First-principles data

PdFeCl4 (I-4), 90° spin-spiral state by PBEsol -> calculated band gap 0.00 eV
In6AlP5Sb2 (R3m), +1.2% biaxial strain in the (0001) plane by MS-B86bl -> volume 28.4 Å³ per atom
Pb3Te2Br2 (C2/m) by MACE-MPA-0 (machine-learned potential) -> formation energy -0.70 eV per atom
Fe2PtPd3Ir2 (Pmmm) by MS-B86bl -> calculated band gap 0.00 eV
CrB-type MnB, -1.6% (010) biaxial strain by PBEsol+SOC -> net magnetic moment 0.79 μB per atom [observed: unstrained MnB (Cmcm): saturation moment per atom 0.77 μB (10 K, vibrating-sample magnetometry)]
BaBi2 (P21/m) by r²SCAN -> shortest distance from Bi to another atom 3.086 Å
TiPt9Cu2 (I4/mmm), ordering with I4/mmm symmetry, 56% of pairs unlike by PBEsol -> formation energy -0.38 eV per atom
Sn2ZnCdTe4 (P3m1), (0001) biaxial strain, ε_∥ = +2%, ε_⊥ = 0 by vdW-DF -> calculated smallest direct gap 0.567 eV
BaCaAsH (P63mc), on the lattice of BaCaPH by PBEsol -> shear modulus (Hill average) 17.16 GPa, Young's modulus (Hill average) 45.16 GPa, elastic constant C11 72.83 GPa, elastic constant C12 34.01 GPa, elastic constant C13 33.61 GPa
Y3In3Se2S4 (P1) by SOGGA -> volume 25.1 Å³ per atom
GePb2C2Sn (I-4m2) by OFR2 -> calculated band gap 0.00 eV
NbCrIr6 (P4/mmm) by SevenNet-l3i5 (machine-learned potential) -> bulk modulus 315 GPa